Computed values

We ran r2SCAN meta-GGA on a (0 0 1)-oriented BiF7Ti surface (space group P2_1) and found that its surface energy per unit area is 0.17 J/m2.
We ran r2SCAN meta-GGA on Fe7Si6 (space group R-3) (remark: the magnetic order is undecided) and found that its maximum on-site magnetic moment is 3.01 Bohr magnetons, its volume magnetization μ_0M is 0.19 T, its magnitude of the spin polarization at the Fermi level is 16 % and its energy of the lowest non-ferromagnetic order relative to the ferromagnetic state is -4 meV per magnetic atom.
We ran AMSET (r2SCAN's bands fitted to HSE06's, with spin-orbit coupling) on In2MgO6Sn (space group Ibca) (temperature: 300, bands: hse06, carriers: electrons, doping: 19) and found that its S (AMSET, n_e = 10¹⁹ cm⁻³, T = 300 K) is -120 μV/K, its maximum n-type power factor at 300 K (AMSET) is 3.8 μW/(cm K²), its AMSET power factor at 300 K and optimal electron doping along the most favourable axis is 3.9 μW/(cm K²), its AMSET peak σS² along the most favourable axis divided by σS² along the least favourable axis at equal n-type doping and 300 K is 1.1 and its peak n-type ZT at 300 K with an assumed lattice thermal conductivity is 0.10.
When Cu3GeNa6O12Ti2 (space group P-1) is calculated with r2SCAN+U, the G is 69 GPa and the tensile modulus is 173 GPa.
When a (1 0 1)-oriented Cu2MgSi2 surface (space group I4/mmm) is calculated with DFT (PBEsol), the surface energy per unit area is 1.12 J/m2.
We ran r2SCAN meta-GGA on Cs2CuVTe3S (space group P-1) and found that its magnetic moment is 0.00 Bohr magnetons per atom.
We ran r2SCAN meta-GGA on a (01-12)-oriented Al2C3N6 surface (space group R-3c) and found that its surface energy per unit area is 0.54 J/m2.
We ran r2SCAN meta-GGA on CRu3V (space group Pm-3m) and found that its compression modulus is 277 GPa.
When Cs2Pd3Te4 (space group Fmmm) is calculated with HSE06 hybrid DFT, the theoretical electronic band gap is 1.28 eV.
When Ca2NbO6Ti (space group R-3) is calculated with r2SCAN+rVV10, from the Fermi surface, the average plasma frequency is 3.34 eV.
We ran r2SCAN meta-GGA on TaCuSi (space group I4/mmm) and found that its compression modulus is 208 GPa.
As measured, N4Si3 (hexagonal) has a density of 3.17 g/cm³ and a cohesive energy of 5.93 eV per atom (atomization energy from thermochemical data at 298 K). We ran r2SCAN meta-GGA on N4Si3 (space group P2/m) and found that its theoretical density is 2.98 g/cm3, its E_compound − E_competing phases is 55 meV per atom and its cohesive energy of the solid is 5.96 eV per atom.
When BaF6Ni2 (space group P4/m) is calculated with r2SCAN+U, the magnetic moment is 0.00 Bohr magnetons per atom.
We ran r2SCAN+rVV10 on Sb2Ti (space group I4/mcm) and found that its theoretical density is 7.53 g/cm3, its E_compound − E_competing phases is -50 meV per atom, its cohesive energy of the solid is 3.95 eV per atom and its density of states at the Fermi level is 0.18 per eV per atom.
We ran r2SCAN+rVV10 on Ti2Nb4SnTe (space group Pmmm) and found that its V/N is 18.1 Å³/atom.
Experimentally, CuO3Se (monoclinic, P21/c) has an ordered moment of 0.73 μB (for Cu, 1.5 K, neutron diffraction). We ran r2SCAN+U on CuO3Se (space group Pnma) and found that its maximum on-site magnetic moment is 0.70 Bohr magnetons, its volume magnetization μ_0M is 0.00 T and its energy of the lowest non-ferromagnetic order relative to the ferromagnetic state is -15 meV per magnetic atom.
When BaLaO13Si3Y3 (space group P-1) is calculated with HSE06 hybrid DFT, the largest principal value of the lattice thermal conductivity tensor at 300 K (HSE06) is 2.02 W/mK.
When Rb2HfTe2F (space group P-3m1) is calculated with r2SCAN+rVV10, the formation enthalpy is -1.66 eV per atom.
We ran r2SCAN meta-GGA on B3BeIr (space group Pmn2_1) and found that its theoretical minimum direct band gap is 1.78 eV.
When Ga(SeO4)F (space group C2/c) is calculated with HSE06 hybrid DFT, the theoretical electronic band gap is 5.06 eV.
We ran r2SCAN meta-GGA on a (2 1 0)-oriented HgTe8Zn7 surface (space group F-43m) (remark: perhaps lowered by a distortion) and found that its surface energy per unit area is 0.44 J/m2.
When BrCl11O6Pd12 (space group P2_1) is calculated with r2SCAN meta-GGA, the V/N is 20.1 Å³/atom.
When AgAu4I5 (space group C222_1) is calculated with HSEsol, the theoretical electronic band gap is 2.92 eV.
When O4TiW (space group C2/m) is calculated with r2SCAN+rVV10, the V/N is 10.6 Å³/atom.